DFT results

Ca4Tl3F2 (I4/mmm); r²SCAN+rVV10; average volume per atom 23 Å3/atom
Li2ZnAl2O5 (P21); DFT (PBEsol); average volume per atom 10 Å3/atom
LaCu3Ga2 (Cmmm); r2SCAN meta-GGA; average volume per atom 17 Å3/atom
C15 HfV2 (Fd-3m); r2SCAN meta-GGA; average volume per atom 17 Å3/atom [observed: volume 16.54 Å³/atom (diffraction)]
KSnVO4 (P213); r²SCAN+rVV10; average volume per atom 18 Å3/atom
RbAsSe2 (Cc); r²SCAN+rVV10; average volume per atom 33 Å3/atom [observed: RbAsSe2 (C2/c): volume 32.94 Å³/atom (diffraction)]
Tl3OBr (Pnma), no spin; r²SCAN+rVV10; average volume per atom 28 Å3/atom
Pt3SeSBr2 (Imm2); r2SCAN meta-GGA; average volume per atom 23 Å3/atom
BaVO3F (Pnma); r²SCANh; average volume per atom 17 Å3/atom
PbIn2Zr2O4 (P-3m1); DFT (PBEsol); average volume per atom 21 Å3/atom
ScSbO4 (I41md); HSE06 hybrid DFT; average volume per atom 12 Å3/atom
Y6C3I7 (Cm); DFT (PBE); average volume per atom 30 Å3/atom